B<sub>3</sub>CaRe (P2<sub>1</sub>/m, no. 11) by DFT (r2SCAN) → average volume per atom 11.0 Å3/atom
As<sub>2</sub>CdSi<sub>2</sub> (I4<sub>1</sub>/amd, no. 141) by DFT (r2SCAN) → magnetic moment 0.00 μB/atom
M'-yttrium tantalate (P2/c, no. 13) by DD-RSH-CAM with spin-orbit coupling → calculated E<sub>gap</sub> 6.95 eV [measured: optical gap 5.1 eV (at an unstated temperature, from absorption and luminescence, on a powder)]
Sr4Lu6O13 (P21/m) by r2SCANh → heat of formation -3.56 eV per atom
CrGeO<sub>4</sub> (I4<sub>1</sub>md, no. 109) by r2SCAN+U → ρ<sub>calc</sub> 5.56 g/cm^3, N(E<sub>F</sub>) 0.039 per eV per atom
ferric oxide (P-1, no. 2) by DFT (r2SCAN) → average volume per atom 10.8 Å3/atom [measured: Fe2O3 (R-3c): volume 10.04 Å³/atom (diffraction)]
SbAs7 (Pm) by r2SCAN+rVV10 → heat of formation 0.02 eV per atom
TaPtZn (P63/mmc) by DFT (PBE) → heat of formation -0.46 eV per atom
lithium nitridovanadate (I-42m, no. 121) by DFT (r2SCAN) → heat of formation -0.89 eV per atom
Ir<sub>2</sub>O<sub>9</sub>Rb<sub>2</sub>Sr<sub>2</sub> (P-6m2, no. 187) by DFT (r2SCAN) → average volume per atom 16.0 Å3/atom
tetragonal cesium azide by r2SCAN+rVV10 → modulus of rigidity 5 GPa, Young's modulus 13 GPa
strontium tellurate (Pbcn, no. 60) by r2SCANh → calculated E<sub>gap</sub> 4.20 eV
GeSe<sub>6</sub>Ta<sub>3</sub> (P6<sub>3</sub>22, no. 182), spin polarization neglected by DFT (r2SCAN) → heat of formation -0.75 eV per atom
AgGaSiTe<sub>4</sub> (I-4, no. 82) by DFT (r2SCAN) → heat of formation -0.24 eV per atom
Cr<sub>3</sub>O<sub>8</sub>Ti<sub>3</sub> (R-3m, no. 166), double counting: fixed, kelvin: 600 by PBEsol+DMFT at 600 K with a fixed double counting → minimum of the magnetic-ion character at the VBM and at the CBM (DMFT, 0 if gapless or if the gap is set by a wide band) 0.0 %
HI<sub>2</sub>W (Imm2, no. 44) by r2SCAN+U+rVV10 → magnetic moment 0.00 μB/atom
β-lutetium borate by r2SCAN0 → magnetic moment 0.00 μB/atom
C<sub>2</sub>K<sub>2</sub>O<sub>6</sub>Pb (R-3m, no. 166) by DFT (r2SCAN) → ρ<sub>calc</sub> 4.05 g/cm^3, energy relative to the most stable decomposition products 12 meV per atom, cohesive energy E<sub>c</sub> 5.06 eV per atom
Al<sub>3</sub>BTa<sub>4</sub>W (P-31m, no. 162) by DFT (PBE) → average volume per atom 15.5 Å3/atom
CaBe2Ge2-type Ni<sub>2</sub>P<sub>2</sub>Th by DFT (r2SCAN) → ρ<sub>calc</sub> 9.04 g/cm^3, energy relative to the most stable decomposition products 44 meV per atom, cohesive energy E<sub>c</sub> 5.48 eV per atom, N(E<sub>F</sub>) 0.43 per eV per atom
Al<sub>2</sub>P<sub>3</sub>RbZn (P4<sub>2</sub>/mmc, no. 131) by hybrid DFT (HSE06) → calculated lowest direct bandgap 1.31 eV
AgBr<sub>3</sub>CsRb (Cmcm, no. 63) by HSEsol → heat of formation -1.44 eV per atom
α-tin selenide (Pnma, no. 62) by DD-RSH-CAM with spin-orbit coupling → calculated E<sub>gap</sub> 0.71 eV [measured: band gap 0.9 eV (approximate)]
Cs<sub>2</sub>F<sub>5</sub>HgRb (Cmmm, no. 65) by hybrid DFT (HSE06) → calculated E<sub>gap</sub> 3.66 eV
Cu3SnS4 (I-42m) by DFT (PBE) → magnetic moment 0.00 μB/atom
BiNb<sub>2</sub>S<sub>4</sub> (P-3m1, no. 164) by r2SCAN+rVV10 → ρ<sub>calc</sub> 6.25 g/cm^3, energy relative to the most stable decomposition products 107 meV per atom, cohesive energy E<sub>c</sub> 5.06 eV per atom, N(E<sub>F</sub>) 0.50 per eV per atom
CeNiPd<sub>8</sub> (P4/m, no. 83) by DFT (r2SCAN) → calculated E<sub>gap</sub> 0.00 eV
Ac<sub>2</sub>MgO<sub>4</sub> (I4/mmm, no. 139) by hybrid DFT (HSE06) → calculated E<sub>gap</sub> 3.85 eV
Cr<sub>2</sub>Mn<sub>3</sub>O<sub>12</sub>Si<sub>3</sub> garnet by r2SCAN+U → ρ<sub>calc</sub> 4.43 g/cm^3, energy relative to the most stable decomposition products 14 meV per atom
NaNiO<sub>4</sub>Ru (P-1, no. 2) by r2SCAN+U → heat of formation -1.39 eV per atom
Br<sub>3</sub>F<sub>3</sub>K<sub>2</sub>Pd (Fmm2, no. 42) by r2SCAN+rVV10 → average volume per atom 22.9 Å3/atom
Cl<sub>2</sub>H<sub>2</sub>O<sub>5</sub> (P1, no. 1) by DFT (r2SCAN) → ρ<sub>calc</sub> 1.93 g/cm^3, energy relative to the most stable decomposition products 179 meV per atom, cohesive energy E<sub>c</sub> 2.59 eV per atom